{"formula": "defect stannite zinc selenogallate", "xc": "DFT (PBE)", "average electron effective mass [m₀]": 0.12}
{"formula": "orthorhombic NiAg3", "sg": "Pmm2", "xc": "EAM (force field)", "bulk modulus K [GPa]": 113}
{"formula": "tetragonal CdZnHg2Te4", "sg": "P-42m", "case": "+3% uniaxial strain along [001]", "xc": "DFT (LDA)", "lowest zone-center optical phonon frequency (negative if imaginary) [1/cm]": 22.16}
{"formula": "NbMoS3Se", "case": "nanosheet, +1.5% uniaxial strain along a shortest lattice vector", "xc": "MACE-MPA-0 (machine-learned potential)", "E_strain [meV/atom]": 1.933, "uniaxial stress (tension positive) [N/m]": 1.325}
{"formula": "rock-salt lanthanum monoarsenide", "xc": "DFT (r2SCAN)", "V/N [Å³/atom]": 29.8, "experiment": "volume 29.09 Å³/atom (diffraction)"}
{"formula": "monoclinic Hf2Ti3NbN6", "sg": "C2/m", "case": "+2% biaxial strain in the (001) plane", "xc": "DFT (r2SCAN)", "V/N [Å³/atom]": 10.8}
{"formula": "monoclinic sodium metaniobate", "sg": "Pm", "xc": "DFT (PBEsol)", "E_f [eV atom⁻¹]": -2.55, "experiment": "NaNbO3 (rhombic, Pbcm): formation enthalpy -1325 kJ/mol (298 K)"}
{"formula": "rhombohedral InSbSe2Te", "sg": "R3m", "xc": "PBE+D3(BJ)", "isotropic shear modulus μ (Hill approximation) [GPa]": 13.96, "VRH Young's modulus [GPa]": 37.16, "elastic constant C11 [GPa]": 74.49, "elastic constant C12 [GPa]": 34.35, "elastic constant C13 [GPa]": 23.58, "elastic constant C33 [GPa]": 39.56}
{"formula": "double perovskite dicesium sodium yttrium hexachloride", "xc": "DFT (LDA)", "calculated minimum direct band gap [eV]": 4.876}
{"formula": "hexagonal CsBa2AsCl2", "sg": "P-6m2", "case": "+0.75% uniaxial strain along [11-20]", "xc": "DFT (PBE)", "E_strain [meV/atom]": 0.165, "uniaxial tensile stress (negative in compression) [GPa]": 0.208}
{"formula": "Pb5SnO6", "case": "sheet", "xc": "DFT (PBE)", "calculated band gap [eV]": 2.22}
{"formula": "In2AsN", "sg": "P-4m2", "case": "-3% biaxial strain in the (001) plane", "xc": "PET-MAD-S 1.6 (machine-learned potential)", "E_strain [meV/atom]": 12.98, "direction-averaged in-plane stress σip (positive for tension) [GPa]": -3.315}
{"formula": "orthorhombic MgSi", "sg": "Cmcm", "xc": "DFT (r2SCAN)", "calculated density [g/cm^3]": 2.351, "mean nearest-neighbour distance [Å]": 2.561, "cell length a [Å]": 4.101, "b [Å]": 9.897, "c [Å]": 3.646, "Mg-site bond length averaged over the 15 nearest neighbours [Å]": 3.195}
{"formula": "tetragonal ordered Cd0.5Zn0.5S", "sg": "P-4m2", "xc": "DFT (r2SCAN)", "average electron effective mass [m₀]": 0.17}
{"formula": "TlAuBi2", "sg": "P4/mmm", "xc": "PET-OMAD-S (machine-learned potential)", "remark": "without LO-TO splitting", "highest Γ-point phonon frequency [1/cm]": 99}
{"formula": "hP12-tungsten diboride", "sg": "P63/mmc", "xc": "DFT (PBE)", "remark": "doubtful: it includes the strain energy of another functional's geometry", "E_f [eV atom⁻¹]": -0.33}
{"formula": "rhombohedral ordered Ga0.5Al0.5P", "sg": "R3m", "case": "R3m order with 38% unlike pairs", "xc": "MACE-MPA-0 (machine-learned potential)", "energy difference ΔE with respect to the R3m arrangement having 25% dissimilar-atom pairs [meV/atom]": 1.122}
{"formula": "tetragonal niobium monoarsenide", "sg": "I41md", "xc": "DFT (PBEsol)", "remark": "without LO-TO splitting", "highest Γ-point phonon frequency [1/cm]": 272, "experiment": "highest zone-centre phonon 268.2 cm⁻¹ (non-centrosymmetric body-centred tetragonal (NbAs type), single crystal, 300 K, polarized micro-Raman)"}
{"formula": "Al2PAs", "sg": "R3m", "case": "+3% biaxial strain in the (0001) plane", "xc": "DFT (PBEsol)", "lowest zone-center optical phonon frequency (negative if imaginary) [1/cm]": 87.87, "ε∞ (isotropic average)": 9.132}
{"formula": "trigonal Hf2WMo3N6", "sg": "P3m1", "case": "-2.25% biaxial strain in the (0001) plane, other dimensions held", "xc": "PET-OMAD-S (machine-learned potential)", "E_strain [meV/atom]": 22.62, "direction-averaged in-plane stress σip (positive for tension) [GPa]": -16.51}
{"formula": "wurtzite zinc monosulfide", "sg": "P63mc", "case": "-1% uniaxial strain along [11-20]", "xc": "DFT (LDA)", "calculated minimum direct band gap [eV]": 1.995, "experiment": "unstrained ZnS (P63mc): band gap 3.87 eV"}
{"formula": "Cu3Cl2Br", "sg": "Immm", "xc": "GFN1-xTB (tight binding)", "isotropic shear modulus μ (Hill approximation) [GPa]": 23.77, "VRH Young's modulus [GPa]": 64.75, "νH": 0.362, "longitudinal sound speed in the polycrystalline material [km s⁻¹]": 4.547, "isotropic aggregate VS [km s⁻¹]": 2.113}
{"formula": "Y2InN3", "sg": "I4/mmm", "xc": "DFT (PBEsol)", "V/N [Å³/atom]": 13.8}
{"formula": "tetragonal ordered Hf0.75Zr0.25O2", "sg": "P-4m2", "case": "-0.8% biaxial strain in the (100) plane", "xc": "PET-MAD-S 1.6 (machine-learned potential)", "V/N [Å³/atom]": 11.0}